Q: What does LAK give for HfAu2 in I4/mmm?
A: The lattice constant a is 3.596 Å and the lattice constant c is 8.887 Å.
Measurements on HfAu2 (I4/mmm) find a = 3.52 Å (MoSi2 type).

Q: What does hybrid DFT (HSE06) give for calcite-type FeCO<sub>3</sub>?
A: The lattice constant a is 4.691 Å and the lattice constant c is 15.465 Å.
As measured, it has a = 4.691, c = 15.369 Å (rhombohedral siderite I (calcite type), powder, 300 K, hexagonal setting, synchrotron X-ray diffraction).

Task: estimate the optB86b-vdW result for Pb<sub>2</sub>VO<sub>2</sub>(SeO<sub>3</sub>)<sub>2</sub>Cl in P2<sub>1</sub>, monoclinic.
Answer: volume 15.7 Å³/atom
Experimentally, it has a volume of 15.75 Å³/atom (293 K, diffraction).

Task: estimate the r²SCANh result for tetragonal spinel LiZnNbO<sub>4</sub>.
Answer: theoretical least direct gap 4.52 eV

Q: What does r²SCANh give for 3C-AlN?
A: The highest phonon at Γ with LO-TO splitting is 924 cm⁻¹ and the LO phonon at Γ is 924 cm⁻¹.
When AlN (F-43m) is measured, the zone-centre LO phonon is 902 cm⁻¹ (zincblende).

Task: estimate the MS2 result for Cu4O3 in I41/amd.
Answer: spin moment of Cu 0.63 μB
Measurements on it find an ordered moment of 0.46 μB (for Cu, on Cu²⁺, the only magnetic site, by neutron diffraction, on a natural single crystal).

Task: estimate the PBE+D3 result for PbCrO<sub>4</sub> in P2<sub>1</sub>/c, monoclinic (remark: D3 may have made this false).
Answer: isotropic shear modulus 19.6 GPa, isotropic Young's modulus 50.9 GPa, isotropic Poisson's ratio 0.300, elastic constant C11 91.3 GPa, elastic constant C12 14.7 GPa and elastic constant C13 27.9 GPa

Task: estimate the G0W0@r²SCAN, plus r²SCAN's shift by spin-orbit coupling result for Tl<sub>6</sub>SI<sub>4</sub> in P4/mnc, tetragonal (structure relaxed with r2SCAN+rVV10).
Answer: theoretical least direct gap 2.36 eV
Experiment gives it a band gap of 2.04 eV (direct).

Q: What does LAK give for ThSi2-type BaGe<sub>2</sub>?
A: The volume is 29.6 Å³/atom.
As measured, it has a volume of 27.76 Å³/atom (diffraction).

Q: What does optB88-vdW give for Mg<sub>7</sub>Si<sub>4</sub>O<sub>14</sub>(OH)<sub>2</sub> in C2, monoclinic (remark: in the model cell's axes, which needn't be the real crystal's)?
A: The elastic constant C11 is 252 GPa, the elastic constant C12 is 64.2 GPa, the elastic constant C13 is 85.1 GPa, the elastic constant C33 is 275 GPa, the elastic constant C44 is 87.3 GPa and the elastic constant C66 is 82.8 GPa.

Task: estimate the vdW-DF2 result for kagome metal CsTi<sub>3</sub>Bi<sub>5</sub>.
Answer: bulk modulus 23 GPa

Task: estimate the r²SCAN+rVV10 result for Cs<sub>2</sub>CdGe<sub>3</sub>S<sub>8</sub> in P2<sub>1</sub>2<sub>1</sub>2<sub>1</sub>, orthorhombic.
Answer: lattice constant a 7.422 Å, lattice constant b 12.317 Å and lattice constant c 17.122 Å
Experiment gives it a = 7.419, b = 12.51, c = 17.084 Å (293 K, diffraction, on the paper's own axes).

Q: What does DFT (r2SCAN) give for Mn2Al3Si3O11(OH)3 in P21/m?
A: The lattice constant a is 8.642 Å, the lattice constant b is 5.744 Å, the lattice constant c is 9.680 Å and the cell angle β is 109.19 degrees.

Q: What does hybrid DFT (HSE06) give for half-Heusler ErPdBi?
A: The bulk modulus is 89 GPa.

Q: What does DFT-PBE give for LaRh in Cmcm?
A: The volume is 23.9 Å³/atom.

Q: What does B3LYP give for 3R-AgInO<sub>2</sub>?
A: The theoretical least direct gap is 2.72 eV.
Experimentally, it has a smallest direct gap of 3.0 eV (3-layer polytype, powder, diffuse reflectance).

Task: estimate the BLYP result for cubic Lu<sub>2</sub>O<sub>3</sub>.
Answer: formation energy -3.69 eV/atom
In the lab, it shows a formation enthalpy of -1896 kJ/mol, or -3.9301 eV/atom (298 K).

Task: estimate the PBE0 result for scheelite-type CaMoO<sub>4</sub> in I4<sub>1</sub>/a, tetragonal (r²SCAN-relaxed geometry).
Answer: theoretical band gap 5.66 eV
When it is measured, the band gap is 3.79 eV (tetragonal scheelite, powder, UV-vis diffuse reflectance).

Q: What does RPBE give for TlBiS<sub>2</sub> in R-3m, rhombohedral?
A: The lattice constant a is 4.209 Å and the lattice constant c is 22.864 Å.
Measurements on TlBiS2 (R-3m) find a = 4.104, c = 21.93 Å (X-ray diffraction).

Task: estimate the DFT-PBE result for orpiment (As<sub>2</sub>S<sub>3</sub>) (remark: it relaxed far from the starting structure).
Answer: formation energy -0.14 eV/atom
When As2S3 (P21/c) is measured, the formation enthalpy is -96.2 kJ/mol (orpiment, 298.15 K).

Task: estimate the DFT-PBE result for Ge (remark: without LO-TO splitting).
Answer: highest zone-center phonon 272 cm-1
Experiment gives it a highest zone-centre phonon of 300.7 cm⁻¹ (diamond, single crystal, 298 K, Raman scattering).

Task: estimate the MS2 result for sigma-phase Ta<sub>2</sub>Al.
Answer: formation energy -0.24 eV/atom
Experimentally, Ta2Al (P42/mnm) has a formation enthalpy of -34.2 kJ/mol (298 K, Knudsen effusion mass spectrometry).

Task: estimate the DFT-PBEsol result for matlockite-type BaClF.
Answer: volume 22.5 Å³/atom
Experimentally, BaClF (P4/nmm) has a volume of 23.25 Å³/atom (diffraction).

Task: estimate the LAK result for Lu5Si3 in P63/mcm.
Answer: formation energy -0.69 eV/atom